{"compound": "tetragonal CdGe₂MgP₄", "space_group": "No. 82", "method": "DFT (r2SCAN)", "unit cell dimension a [angstrom]": 5.759, "lattice constant c [angstrom]": 10.73, "theoretical density [g/cm3]": 3.788, "average nearest-neighbor distance [angstrom]": 2.388}
{"compound": "orpiment (As2S3)", "space_group": "P21/c", "method": "HSE06+D3(BJ)", "calculated direct band gap [eV]": 3.017, "experiment": "As2S3 (phase not stated): smallest direct gap 2.9 eV (single crystal, optical absorption and reflectivity)"}
{"compound": "CuAl2-type NiTa₂", "method": "DFT (r2SCAN)", "theoretical density [g/cm3]": 15.07, "average nearest-neighbor distance [angstrom]": 2.556, "unit cell dimension a [angstrom]": 6.189, "lattice constant c [angstrom]": 4.841, "avg. distance from Ta to its 15 NNs [angstrom]": 2.982, "experiment": "a = 6.197, c = 4.86 Å (diffraction)"}
{"compound": "tetragonal InLi₂Pt", "space_group": "No. 123", "method": "DFT (r2SCAN)", "volume per atom [Å³ per atom]": 15.9}
{"compound": "rhombohedral CGe₃Si₃Sn", "space_group": "No. 160", "method": "hybrid DFT (HSE06)", "volume per atom [Å³ per atom]": 19.9}
{"compound": "tetragonal Al₆NiRu₅", "space_group": "No. 123", "method": "PET-OMat-S (machine-learned potential)", "formation energy per atom [eV per atom]": -0.65}
{"compound": "monoclinic As₂Bi₂HgIn", "space_group": "No. 6", "method": "hybrid DFT (HSE06)", "formation energy per atom [eV per atom]": 0.06}
{"compound": "monoclinic FeNiPt₈", "space_group": "No. 10", "method": "rVV10+SOC", "net spin moment [μB per atom]": 0.50}
{"compound": "monoclinic NiV", "space_group": "No. 11", "system": "+1.6% uniaxial strain along [010], other dimensions held", "method": "DFT (r2SCAN)", "remark": "without LO-TO splitting", "highest phonon wavenumber at q = 0 (without LO–TO splitting) [cm⁻¹]": 287}
{"compound": "ZrV5C6", "space_group": "P4/mmm", "method": "WC", "remark": "doubtful: it includes the strain energy of another functional's geometry", "formation energy per atom [eV per atom]": -0.51}
{"compound": "monoclinic BrCaI₃K₂", "space_group": "No. 8", "method": "SevenNet-l3i5+D3(BJ) (machine-learned potential)", "arithmetic mean of the Voigt and Reuss shear moduli [GPa]": 7.72, "E_VRH [GPa]": 20.02, "maximum zone-centre vibrational frequency of the computational cell [cm⁻¹]": 182.8, "excess enthalpy over a mechanical mixture of C2/m K₂CaBr₄ and C2/m K₂CaI₄ [meV per atom]": -5.787, "isotropic Poisson ratio (VRH)": 0.296, "longitudinal acoustic velocity (polycrystalline average) [km s⁻¹]": 2.711}
{"compound": "monoclinic O₂Si", "space_group": "No. 5", "system": "-0.8% biaxial strain in the (010) plane", "method": "HISS", "volume per atom [Å³ per atom]": 15.4, "experiment": "unstrained O2Si (P3221): volume 12.56 Å³/atom (diffraction)"}
{"compound": "cubic Co₄CuNi", "space_group": "No. 216", "method": "MACE-MPA-0 (machine-learned potential)", "volume per atom [Å³ per atom]": 11.8}
{"compound": "orthorhombic CdCs₂Mg₃P₄Rb₂", "space_group": "No. 42", "method": "DFT (PBEsol)", "remark": "doubtful", "static dielectric constant κ": 12.3}
{"compound": "VMoC2", "space_group": "R3m", "method": "DFT (r2SCAN)", "formation energy per atom [eV per atom]": -0.37}
{"compound": "orthorhombic Ir₂Pt₃RhTi₂", "space_group": "No. 69", "method": "WC", "remark": "doubtful: it includes the strain energy of another functional's geometry", "excess enthalpy over a mechanical mixture of P4/mmm TiIrPt₂ and P4/mmm TiIrRh₂ [meV per atom]": -20.32}